LDA predicts that hexagonal ordered W₀.₅Mo₀.₅O₂ in P-6m2, #187 (-1% uniaxial strain parallel to [1-100]) has a calculated E_g of 0.52 eV. PBE0@PBE predicts that rhombohedral ordered Al₁.₅Ga₀.₅S₃ in R3, #146 has a calculated E_g of 3.50 eV. MS2 predicts that cubic indium(III) nitride has a calculated E_g of 0.00 eV. In experiments on it, the band gap is 0.61 eV (zincblende, direct). r2SCAN gives L10 TiRh (ε_biax = +3.6% in the (001) plane, all other strains zero) a calculated E_g of 0.00 eV. When unstrained TiRh (phase not stated) is measured, the band gap is 0 eV (a metal, no gap). PBE predicts that YBa2Cu3O7 in Pmmm has a calculated E_g of 0.00 eV. HSE06@PBE predicts that trigonal SnSi₅C₆ in P3m1, #156 (+3% uniaxial strain parallel to [11-20]) has a calculated E_g of 1.29 eV. PBEsol gives cubic Mn₃SnC in Pm-3m, #221 (ε_biax = +2.4% in the (111) plane, all other strains zero) a calculated E_g of 0.00 eV. In the lab, unstrained Mn3SnC (Pm-3m) shows a band gap of 0 eV (a metal, no gap). revPBE predicts that TiBiSc2O6 in R3 (on the lattice of TiBiFe2O6) has a calculated E_g of 0.00 eV. PBEsol predicts that orthorhombic TaNiSi₂ in Pmm2, #25 has a calculated E_g of 0.00 eV. HSEsol predicts that ScAl3O6 in P-3m1 has a calculated E_g of 5.96 eV. LAK gives 2H-SnS2 in P-3m1 (at 1.5 GPa) a calculated E_g of 1.74 eV. When SnS2 (P-3m1) is measured, the band gap is 2.2 eV (n-type). HSE06@PBE predicts that hexagonal boron nitride in P-6m2, #187 ((0001)-plane biaxial strain: -1.6%) has a calculated E_g of 5.77 eV. When unstrained BN (P-6m2) is measured, the optical gap is 6.04 eV (deep-UV cryogenic micro-photoluminescence of the exciton).